DFT results

| Compound | Space group | System | Theory | Result | experiment |
|---|---|---|---|---|---|
| La3YSb4 | Cmmm | - | MACE-MPA-0 (machine-learned potential) | incompressibility 51 GPa | - |
| hexagonal AgAl4 | P-6m2 | - | WC | average DOS within approximately ±0.2 eV of the Fermi level 0.397 states/eV per atom | - |
| tetragonal LaPt2Cd2 | I4/mmm | - | MACE-MPA-0 (machine-learned potential) | elastic tensor component C44 7.01 GPa; Hill-averaged Poisson ratio 0.413; polycrystalline longitudinal sound velocity 3.042 km/s; transverse elastic wave velocity in the polycrystal 1.172 km/s; Θ_D (elastic) 140.0 K | - |
| SrCaNCl | R3m | - | DFT (PBEsol) | average high-frequency dielectric constant 4.815; long-wavelength index of refraction (isotropic average) 2.194 | - |
| cubic double perovskite Ba2BiTaO6 | - | - | r2SCAN+rVV10 | calculated E_g^dir 2.943 eV | Ba2BiTaO6 (R-3): band gap = 3.2 eV (film, 40 nm, optical absorption) |
| HfZrRu2P2 | P-4m2 | - | HSE06 hybrid DFT | average DOS within approximately ±0.2 eV of the Fermi level 0.870 states/eV per atom | - |
| triclinic Sn2S2SeTe | P1 | - | optB88-vdW | calculated E_g 0.0 eV | - |
| orthorhombic Pb2SrS3 | Immm | on the lattice of Ba2SrS3 | HSE06 hybrid DFT | minimum optical phonon frequency ω_min at the Γ point (imaginary modes negative) -98.85 cm^-1 | - |